Simulation summary

monoclinic Ge$_2$Sb$_2$S$_5$ (space group Cm) by r²SCAN => cell volume per atom 24.0 Å³/atom
Ti2CS (space group P63/mmc), at 8 GPa by PBE => relative volume variation -4.027 %
Hg3S2Se (space group I-4m2) by PBEsol => bulk modulus B$_0$ 57 GPa
tetragonal titanium orthosilicate (space group P$\bar{4}$2$_1$m) by PBEsol (remark: without LO-TO splitting) => maximum zone-center phonon frequency (no LO-TO splitting) 858 1/cm
rhombohedral Si$_2$VMo$_2$N$_5$ (space group R3m), uniaxially strained by +1.5% along [0001], zero transverse strain by PET-OMAD-S (machine-learned potential) => energy relative to the unstrained structure 3.082 meV per atom, uniaxial tensile stress (negative in compression) 7.525 GPa
monoclinic PtMnS$_2$ (space group C2/m) by PET-OMat-S (machine-learned potential) => cell volume per atom 18.1 Å³/atom
Pt2CuAl (space group P4/mmm), +3.6% uniaxial strain along [001] by PBE (remark: doubtful) => avg. Fermi velocity v$_F$ 5.453 10⁵ m/s
Hf2MoN3 (space group Immm) by LDA (VWN) => density of states within about 0.2 eV of the Fermi energy 0.377 states/eV per atom
tetragonal BiOBr (space group P4/nmm), +2.4% biaxial strain in the (001) plane by PBE+D3(BJ) (remark: without LO-TO splitting) => maximum zone-center phonon frequency (no LO-TO splitting) 428 1/cm
cubic thallium lead iodide (space group Pm$\bar{3}$m), under 2 GPa by GW (G0W0@PBE) => calculated lowest direct bandgap 1.712 eV [expt.: TlPbI3 (Cmcm) at ambient pressure: band gap 2.3 eV]
orthorhombic MoW$_2$O$_9$ (space group Cmmm) by HSE06@PBE => calculated E$_g$ 1.83 eV
monoclinic Zr$_2$Hf$_3$N$_5$ (space group C2/m), uniaxial strain ε = -2.4% along [001] by PBE => longest Hf–neighbour distance in the first coordination sphere 2.288 Å, strain averaged over the two transverse directions 0.545 %
trigonal GaAl$_2$NSb$_2$ (space group P3m1) by PET-OMat-S (machine-learned potential) => C$_{11}$ -1.74 GPa, C$_{12}$ 99.88 GPa, C$_{13}$ 38.12 GPa, C$_{33}$ 116.6 GPa, C$_{44}$ 19.10 GPa
antimony sulfide, sheet by HSE06@PBE => calculated E$_g$ 1.22 eV
tetragonal NbTa$_3$C$_4$ (space group I4/mmm) by PBEsol => cell length a 4.440 Å, lattice parameter c 8.898 Å, calculated density 12.95 g/cm^3, mean NN distance 2.218 Å, minimum first-shell distance around Nb 2.220 Å, longest Nb–neighbour distance in the first coordination sphere 2.236 Å
tetragonal SnSrLi$_2$S$_4$ (space group I$\bar{4}$2m) by PBEsol => cell volume per atom 21.6 Å³/atom [expt.: volume 21.94 Å³/atom (296 K, diffraction)]
monoclinic Ge$_3$Si (space group C2/m) by LDA => cell volume per atom 21.5 Å³/atom
orthorhombic Ni$_7$Pd (space group Pmmm), ε$_{biax}$ = -0.75% in the (001) plane by MEAM (force field) => energy relative to the unstrained structure 1.277 meV per atom, avg. in-plane stress (+ = tension) -2.375 GPa
rhombohedral SnNb$_3$Zr$_3$Sb (space group R3), +2.25% shear, axes [1$\bar{1}$00] and [0001] by PBEsol => density of states within about 0.2 eV of the Fermi energy 1.339 states/eV per atom, energy relative to the unstrained structure 1.120 meV per atom, τ 0.972 GPa
Co3Sn2S2 (space group R-3m), no spin by vdW-DF-cx => cell volume per atom 15.2 Å³/atom [expt.: Co3Sn2S2 (R-3m): volume 15.54 Å³/atom (diffraction)]
RbOs2O6 (space group Fd-3m), -2.25% biaxial strain in the (001) plane by PBEsol => density of states within about 0.4 eV of the Fermi energy 0.597 states/eV per atom, energy relative to the unstrained structure 12.21 meV per atom, avg. in-plane stress (+ = tension) -5.846 GPa
Ga$_2$Se$_2$Te, sheet, constrained to the Sb$_2$Se$_2$Te lattice by PBE (remark: doubtful) => electron work function 5.89 eV
orthorhombic TaNbSi$_4$ (space group Amm2) by SevenNet-l3i5 (machine-learned potential) => minimum optical phonon frequency ω$_{min}$ at the Γ point (imaginary modes negative) 87.53 1/cm
hexagonal ScGa$_2$N$_3$ (space group P6$_3$mc), constrained to the Ga$_2$AlN$_3$ lattice by PBE => total (electronic + ionic) dielectric constant 10.7